Simulation summary

| formula | symmetry | system | theory | remark | theoretical Eg^dir [eV] | expt. |
|---|---|---|---|---|---|---|
| ordered Ga0.5Al0.5N | P3m1, no. 156 | - | PBEsol+D3(BJ) | - | 2.730 | - |
| BiSbTe3 | C2/m, no. 12 | ultrathin sheet, 2-layer | DFT (LDA) | - | 0.455 | - |
| antifluorite Rb2S(111) surface | Fm-3m, no. 225 | 9.0-Å-thick slab | HSE06@PBE | - | 2.804 | - |
| rock-salt PbSe | Fm-3m | (001) surface, 6.1 Å film | HSE06@PBE | - | 1.596 | bulk PbSe (rocksalt, Fm-3m): smallest direct gap = 0.29 eV (300 K, direct) |
| Zn3SSeTe | Cm | (010) surface, 8.2 Å film | HSE06@PBE | - | 2.897 | - |
| antiferrodistortive SrTiO3(100) surface | - | 8.2-Å-thick slab | DFT-PBEsol | doubtful: the cells may differ in a second way, such as a distortion that only some of them made, so their differences needn't come from the stated change | 2.467 | bulk SrTiO3 (perovskite, I4/mcm): band gap = 3.26 eV (single crystal, 3 K, optical absorption) |
| wurtzite MgTe(10-10) surface | - | 7.9-Å-thick slab | DFT (LDA) | - | 2.392 | bulk MgTe (β, wurtzite, P63mc): band gap = 3.49 eV (direct) |
| Ge2SeTe | Pmc21 | sheet, 1 layer | HSE06@PBE | - | 1.225 | - |